First-principles data

Task: estimate the vdW-DF-C09 result for tetragonal Pb₂ZrSnO₆ (space group P4mm, tetragonal).
Answer: ΔEf -2.2 eV/atom

Q: What does PBEsol+D3(BJ)+SOC give for zinc-blende ZnTe?
A: The G_VRH is 24.57 GPa, the polycrystalline Young's modulus (Hill) is 64.21 GPa, the C11 is 76.10 GPa, the C12 is 45.06 GPa and the C44 is 33.43 GPa.
Experiment gives ZnTe (F-43m) a shear modulus of 23.5 GPa, a Young's modulus of 61.1 GPa, a C11 of 71.3 GPa (cubic), a C12 of 40.7 GPa (cubic) and a C44 of 31.2 GPa (300 K).

Q: What does MACE-MPA-0 (machine-learned potential) give for Mo2RhPt (space group P3m1)?
A: The ΔEf is 0.0 eV/atom.

Task: estimate the DFT-PBEsol result for SnCSe4 (space group C2/m).
Answer: volume per atom 24 Å^3/atom

Q: What does DFT-PBEsol give for rhombohedral BaSnTe₂ (space group R3̄m, rhombohedral)?
A: The density is 5.766 g/cm3, the avg. NN distance rNN is 3.274 angstrom, the unit cell dimension a is 4.678 angstrom, the c lattice constant is 23.31 angstrom and the mean bond length between the Sn site and its 6 nearest neighbours is 3.218 angstrom.

Q: What does PET-OMat-S (machine-learned potential) give for ZnMn2O4 (space group I41/amd) (-1.2% uniaxial strain along [001]) (remark: not the ground state)?
A: The volume per atom is 11 Å^3/atom.
As measured, unstrained ZnMn2O4 (I41/amd) has a volume of 10.80 Å³/atom (diffraction).

Task: estimate the DFT-PBE result for trigonal TiSiC₂ (space group P3m1, trigonal).
Answer: lowest q = 0 optical phonon frequency ν_opt (minus sign if imaginary) 95.22 cm⁻¹

Q: What does DFT-PBEsol give for Zn2STe (space group R3m)?
A: The C33 is 115.3 GPa, the C44 is 23.20 GPa, the ν_VRH is 0.302, the isotropic aggregate VP is 4.324 km s⁻¹, the polycrystalline shear wave velocity is 2.301 km s⁻¹ and the elastic Debye temperature θD is 267.4 K.

Q: What does HSE06@PBE give for tetragonal Ba₂ZrSnO₆ (space group P4/mmm, tetragonal) (+2.4% biaxial strain in the (110) plane, other dimensions held)?
A: The calculated energy band gap is 4.6 eV.
Experiment gives unstrained BaZr0.5Sn0.5O3 (alloy, Pm-3m) a band gap of 4.2 eV (UV-vis diffuse reflectance at room temperature).

Q: What does DFT-PBEsol give for monoclinic Zn₂GeSiN₄ (space group Pc, monoclinic)?
A: The shortest Si nearest-neighbour distance is 1.753 angstrom and the longest Si–neighbour distance in the first coordination sphere is 1.769 angstrom.

Q: What does DFT-r2SCAN give for SnHfO4 (space group P-421m)?
A: The calculated direct gap Eg,dir is 3.353 eV.

Task: estimate the PET-OMat-S (machine-learned potential) result for monoclinic Ag₅CuSn₂ (space group Pm, monoclinic).
Answer: G_VRH 15.61 GPa and polycrystalline Young's modulus (Hill) 43.79 GPa